Calculated properties

Crystal; Symmetry; Case; Method; Remark; Result; expt.
LaHfNO2; Pmma; -; mBJ; -; theoretical Eg^dir 1.869 eV; LaHfNO2 (Pnma): band gap 3.35 eV
AuCuCd2Pb2; F222; -3% uniaxial strain along [001]; PBE; -; "cell parameter a 5.427 Å; lattice parameter b 10.24 Å; c lattice constant 9.913 Å; mass per unit volume 10.85 g/cc; average nearest-neighbor distance ⟨dNN⟩ 2.909 Å; minimum first-shell distance around Pb 2.991 Å"; -
In4AlAs5; R3m; -; MACE-MPA-0 (machine-learned potential); without LO-TO splitting; highest-frequency Γ mode without LO–TO splitting 328 cm^-1; -
Zn5S4Te; R3m; -; Stillinger-Weber (force field); -; "arithmetic mean of the Voigt and Reuss shear moduli 34.93 GPa; isotropic Young's modulus in the Voigt–Reuss–Hill (VRH) scheme 94.43 GPa; second-order elastic constant C11 185.8 GPa; second-order elastic constant C12 93.62 GPa; second-order elastic constant C13 72.23 GPa; second-order elastic constant C33 130.8 GPa"; -
YSc2N3; Immm; [100] axis strained uniaxially by +0.5%; PBEsol; -; "cell parameter a 3.263 Å; lattice parameter b 4.621 Å; c lattice constant 9.757 Å; mass per unit volume 4.986 g/cc; average nearest-neighbor distance ⟨dNN⟩ 2.257 Å; minimum first-shell distance around Sc 2.230 Å"; -
Cr23B2C4; Imm2; -; PBE; -; net magnetization 0.0 μ_B/atom; -
Y2InN3; P-3m1; [0001] axis strained uniaxially by +2%; LDA; -; avg. transverse strain εT -0.420 %; -
Zn3S2Se; P3m1; +2.4% biaxial strain in the (11-20) plane, other dimensions held; Stillinger-Weber (force field); -; "strain-induced change in total energy 13.27 meV atom⁻¹; average in-plane stress (σxx + σyy)/2 (tensile > 0) 4.034 GPa"; -
BaPbSn2F8; -; sheet, +3% biaxial strain in its plane; PBE; -; "average nearest-neighbor distance ⟨dNN⟩ 2.262 Å; thickness excluding van der Waals radii 6.432 Å; minimum first-shell distance around Sn 2.050 Å; longest Sn–neighbour distance in the first coordination sphere 2.332 Å"; -
Al4SbAs3; P-43m; -; GFN1-xTB (tight binding); without LO-TO splitting; highest-frequency Γ mode without LO–TO splitting 363 cm^-1; -
CdZnBr2I2; Pmm2; -; PET-OMAD-S+D3(BJ) (machine-learned potential); -; "arithmetic mean of the Voigt and Reuss shear moduli 7.99 GPa; isotropic Young's modulus in the Voigt–Reuss–Hill (VRH) scheme 21.16 GPa; Poisson's ratio (Hill) 0.324"; -
SrCaNb2O6; P4/mmm; -; RPBE; -; DOS near EF (about ±0.2 eV) 0.241 states/eV per atom; -
BaSrRu2O6; Amm2; -; SevenNet-0 (machine-learned potential); -; "arithmetic mean of the Voigt and Reuss shear moduli 54.74 GPa; isotropic Young's modulus in the Voigt–Reuss–Hill (VRH) scheme 144.7 GPa; Poisson's ratio (Hill) 0.322; polycrystalline longitudinal elastic wave velocity vl 5.620 km/s; polycrystalline transverse sound velocity 2.879 km/s; elastic Debye temperature θD 406.8 K"; -
Ca6As2Cl3Br3; P4mm; -; PBEsol; -; "mass per unit volume 3.168 g/cc; average nearest-neighbor distance ⟨dNN⟩ 2.848 Å; cell parameter a 5.782 Å; c lattice constant 11.54 Å"; -
AlBNAs; Pmm2; -; LDA; -; atomic volume 12 Å³ per atom; -
thallium tetrafluoroaluminate; P4/mmm; -; LDA; -; theoretical energy gap 4.0 eV; -